Calculated properties

- WVCN [Pmn2_1, orthorhombic]: LDA (remark: doubtful: it includes the strain energy of another functional's geometry) formation enthalpy -0.81 eV/atom
- TiSc2O [P6_3/mmc, hexagonal]: PBEsol ρ 4.123 g/cm3, average nearest-neighbor distance ⟨d_NN⟩ 2.416 Å, lattice parameter a 3.092 Å, unit cell dimension c 14.96 Å, Ti-site bond length averaged over the 12 nearest neighbours 3.051 Å
- GaLiS2 [I-42d, tetragonal]: r²SCAN+rVV10 volume 19.7 Å3/atom [measured: GaLiS2 (Pna21): volume = 19.90 Å³/atom (diffraction)]
- RuIrGe4 [P4/mmm, tetragonal]: MS0 volume 16.8 Å3/atom